{"formula": "EuGa2Br8", "sg": "C2/m", "xc": "HSE", "calculated minimum direct energy gap [eV]": 2.57}
{"formula": "Mn1 O12 Te3 Tl2", "sg": "R-3m", "xc": "r²SCAN", "principal EFG component V_zz at the Te site [×10²¹ V/m²]": -17.1, "electric field gradient asymmetry η at the tellurium nucleus": 0.16}
{"formula": "As1 Se4 Ti1", "sg": "C2/m", "xc": "r²SCAN+rVV10", "average imaginary part of the interband relative permittivity (800–2500 nm)": 11}
{"formula": "CdTe", "sg": "Pmmn", "xc": "r²SCAN+rVV10", "average volume per atom [Å³/atom]": 34.3, "observed": "CdTe (F-43m): volume = 34.01 Å³/atom (diffraction)"}
{"formula": "F2 O1 Si1", "sg": "Pbcm", "xc": "HSE", "calculated energy gap [eV]": 8.57}
{"formula": "K3 Nd1 O7 Si2", "sg": "P63/mcm", "xc": "r²SCAN", "principal EFG component V_zz at the Si site [×10²¹ V/m²]": 2.55, "electric field gradient asymmetry η at the silicon nucleus": 0.07}
{"formula": "thortveitite-type magnesium pyroarsenate", "sg": "C2/m", "xc": "r²SCAN", "bulk modulus K [GPa]": 116}
{"formula": "Ga4 Ir1 Ni3", "sg": "I4/mmm", "case": "Ir-193 Mossbauer data", "xc": "r²SCAN", "iridium isomer shift referenced to metallic iridium [mm/s]": -0.60}
{"formula": "Co2 Ge2 Th1", "sg": "I4/mmm", "xc": "r²SCAN", "imaginary part of the dielectric constant due to interband transitions at 0.5 eV": 32, "imaginary part of the dielectric constant due to interband transitions at 0.75 eV": 17, "imaginary part of the dielectric constant due to interband transitions at 1 eV": 12, "imaginary part of the dielectric constant due to interband transitions at 1.25 eV": 14, "imaginary part of the dielectric constant due to interband transitions at 1.5 eV": 12, "imaginary part of the dielectric constant due to interband transitions at 2 eV": 13}
{"formula": "As4 Hf2 Ni4 Zr1", "sg": "Pm", "xc": "HSE", "calculated energy gap [eV]": 0.00}
{"formula": "Ga3 N4 Sc1", "sg": "Cm", "xc": "r²SCAN", "elastic stiffness C44 [GPa]": 70.3, "elastic stiffness C55 [GPa]": 77.0, "elastic stiffness C66 [GPa]": 75.6, "elastic stiffness C15 [GPa]": 2.4, "elastic stiffness C25 [GPa]": -6.9, "elastic stiffness C35 [GPa]": -5.6}
{"formula": "Hg1 Rb2 S8 U3", "sg": "Cm", "xc": "r²SCAN+rVV10", "formation enthalpy [eV per atom]": -1.44}